Task: estimate the WC result for PtCuSn2 (space group P-3m1) (+2% biaxial strain in the (0001) plane, other dimensions held).
Answer: DOS near E_F (about ±0.2 eV) 0.410 states/eV per atom, ⟨v_F⟩ 8.802 10⁵ m/s, strain energy E_s 10.96 meV per atom and average in-plane stress (tensile positive) 4.222 GPa

Task: estimate the rev-vdW-DF2 result for SiCl3 (space group C2/m, No. 12).
Answer: volume 28 Å^3/atom

Task: estimate the PBE+U result for KBa2V3O10 (space group P4/mmm, No. 123).
Answer: magnetization M 0.0 μ_B/atom

Q: What does GGA-PBE give for Ag3CuCo2Sn2 (space group Amm2) (remark: doubtful: it includes the strain energy of another functional's geometry)?
A: The formation energy per atom is 0.2 eV/atom.

Q: What does r²SCAN give for Sn2C5Si (space group R3m, No. 160)?
A: The formation energy per atom is 1.1 eV/atom.

Experimentally, unstrained AlSb (F-43m) has a volume of 28.86 Å³/atom (diffraction).
Q: What does MACE-MPA-0 (machine-learned potential) give for AlSb (space group F-43m, No. 216) (ε_biax = +3% in the (111) plane)?
A: The volume is 31 Å^3/atom.

Task: estimate the PBE+D3(BJ) result for ordered Bi2Se1.5Te1.5 (space group Cm, No. 8).
Answer: theoretical density 8.042 g/cm³, mean nearest-neighbor separation 2.884 Å, unit-cell edge length a 15.21 Å, unit-cell edge length b 4.181 Å, length of lattice vector c 9.472 Å and β angle of the conventional unit cell 93.86 deg

Task: estimate the GGA-PBEsol result for Sr10Ge3Si3 (space group F222) (-1.5% biaxial strain in the (100) plane).
Answer: strain energy E_s 3.591 meV per atom and average in-plane stress (tensile positive) -1.195 GPa

Task: estimate the GGA-PBE result for Li2ZrTeO6 (space group R3, No. 146) (ε_biax = +0.8% in the (0001) plane) (remark: doubtful).
Answer: direction-averaged hole mass m_h (harmonic mean) 2.341 m₀

Task: estimate the GGA-PBEsol result for a free-standing 2D crystal of GaTe (keeping the GaSe lattice).
Answer: direction-averaged hole mass m_h (harmonic mean) 0.169 m₀

Task: estimate the GGA-PBE result for Ti6GaPb (space group P-6m2) (+3% uniaxial strain along [11-20]).
Answer: calculated band gap E_g 0.0 eV

Q: What does HSE give for a free-standing 2D crystal of GaS (keeping the GaSe lattice)?
A: The calculated band gap E_g is 2.6 eV.